DFT results

At the DFT-HSE06 level, GaInS3 (Cc, monoclinic) shows a calculated band gap of 3.02 eV. As measured, GaInS3 (P61) has a band gap of 2.73 eV (imaging spectroscopic ellipsometry).

At the DFT-r2SCAN level, Ti3Na2O7 (P21/m, monoclinic) shows a volume of 12.1 Å³/atom. In the lab, Ti3Na2O7 (P21/m) shows a volume of 12.16 Å³/atom (diffraction).

According to DFT-r2SCAN, Ta2Ti5C2N6 (P1, triclinic) has a formation energy of -1.50 eV/atom.

According to DFT-r2SCAN, Li2TiTeO6 (P-31c) has a magnetic moment of 0.00 μB/atom.

According to PBE bands corrected to HSE06 with PBE electron-phonon scattering, in energy-diffusion and device equations, 32 µm of 3C-C, doped to 2e15 cm⁻³ has a breakdown voltage of 4630 V.

According to DFT-r2SCAN, Sn3MoTi2Hf2 (C2/m, monoclinic) has a density of 9.58 g/cm³, a cohesive energy of 5.05 eV/atom and a states at Fermi level of 0.465 per eV per atom.

According to Quantum ESPRESSO (PBE, equivalent core), the silicon dimer with bridging sulfur, capped with hydrogen on the left and OCH3 on the right has a O 1s shift of -0.05 eV, a Si 2p shift of the left atom of 0.52 eV and a Si 2p shift of the right atom of 1.38 eV.

According to band alignment in G0W0 (on r2SCAN's bands), TlSbO3 (0001) (R-3, rhombohedral) has an ionisation energy by G0W0 of 6.52 eV and an electron affinity by G0W0 at the most stable face of 2.41 eV.

At the DFT code (r2SCAN) level, GaAs with 10^18.5 zinc dopant atoms per cubic centimetre, synthesized at 400 °C with the anion share set to 1 shows a log10 of the holes per cm³ of 18.50, an acceptor level of 0.0222 eV and a supersaturation of -0.237 eV.

At the DFT-r2SCAN level, the (112) surface of Ir2Si (Pnma) shows a surface energy of 2.23 J/m2.

According to r2SCAN+U, CoYO3 (P21/m, monoclinic) has a volume of 11.4 Å³/atom.

According to r2SCAN+rVV10, Sn2Ca2Cs5Cl13 (I4mm, tetragonal) has a formation energy of -2.20 eV/atom.

According to r2SCAN+D4, α-TiNI (Pmmn) has a barrier to sliding of 3.23 meV/Å² and a barrier to sliding, at the harder gap if there are two of 3.23 meV/Å².

According to DFT-r2SCAN, PtAc2Ge (001) (Amm2, orthorhombic) has a surface energy of 0.62 J/m2.

According to DFT-HSE06, a fourfold-coordinated vacancy adjacent to two Sn dopants in polar HfO2 at Δμ(O) = −3.9 eV has a depth of the first electron of 2.89 eV, an optical depth of the first electron of 4.42 eV and a correlation energy U of -0.409 eV.

According to DFT-PBE, CrB-type NbB (010) has a surface energy of 3.24 J/m2.